Task: estimate the PBE result for the (001) surface of W2MoSi6 (C222) (19.8 Å film).
Answer: work function 4.25 eV

Q: What does PBEsol give for monoclinic HfPtS2Se2 (Pm)?
A: The mean electron mass is 0.51 electron masses.

Task: estimate the PBE result for monoclinic YNbO4 (P2_1).
Answer: volume 12.3 Å³ per atom
When YNbO4 (C2/c) is measured, the volume is 12.36 Å³/atom (diffraction).

Task: estimate the PBEsol result for a (100)-oriented surface of orthorhombic ZnGeN2 (film 13.6 angstroms in thickness).
Answer: electron affinity 4.42 eV

Q: What does PBEsol give for a neutral mercury vacancy in cubic CsHgCl3 (40-atom cell, chemical potentials of the pure elements)?
A: The defect formation energy is 1.45 eV.

Task: estimate the PBEsol result for a (11-20)-oriented surface of trigonal ordered Ga0.5Al0.5As (P3m1) (film 4.0 angstroms in thickness).
Answer: electron affinity 3.78 eV

Task: estimate the PBE+rVV10L result for an atomically thin sheet of monoclinic ordered SnS0.5Se0.5 (P2_1/m) (layer number N = 1).
Answer: energy of formation -0.44 eV per atom

Q: What does PBEsol give for a neutral interstitial oxygen atom in hexagonal IrRhPt6 (P-6m2) (24-atom cell, chemical potentials of the pure elements)?
A: The defect formation energy is 1.86 eV.

Task: estimate the CHGNet 0.3.0 (machine-learned potential) result for monoclinic Li4MnFe3As4O16 (Pm) (remark: not the ground state).
Answer: transverse speed of sound in a polycrystal 2.338 km/s and elastic Debye temperature 343.2 K

Q: What does PBEsol give for a (100)-oriented surface of tetragonal LaCuOS (P4/nmm) (film 3.9 angstroms in thickness)?
A: The calculated smallest direct gap is 1.304 eV.
Measurements on bulk LaCuOS (P4/nmm) find a band gap of 3.1 eV (298 K).

Q: What does TPSS give for a (100)-oriented surface of orthorhombic ordered Ge0.5Si0.5O2 (Cmmm) (film 15.3 angstroms in thickness)?
A: The electron affinity is 4.87 eV.

Q: What does r²SCAN give for a nitrogen-on-carbon substitution (next to 4 Si) in trigonal WSiC2 (P3m1) (1 in every 16 substituted)?
A: The density of states within about 0.4 eV of the Fermi level is 0.331 states/eV per atom.

Q: What does PBEsol give for Sn substituting for Ga in In2GaP2As (Imm2) (1 in 5)?
A: The lattice constant a is 4.147 Å, the lattice constant b is 4.130 Å, the lattice constant c is 17.53 Å, the mean distance from the doped site to its 4 nearest neighbours is 2.639 Å and the change in volume per atom is 2.508 %.

Q: What does PBE give for the (010) surface of Ga5P4As (Cm) (3.9 Å film)?
A: The surface energy is 0.54 J/m².

Task: estimate the r²SCAN result for an iodine-on-selenium substitution in antifluorite Li2Se (1 in every 16 substituted).
Answer: lattice constant a 6.012 Å, mean distance from the doped site to its 8 nearest neighbours 2.901 Å and change in volume per atom 2.155 %

Task: estimate the WC result for a (100)-oriented surface of tetragonal NaZnSb (P4/nmm) (film 4.4 angstroms in thickness).
Answer: electron affinity 2.64 eV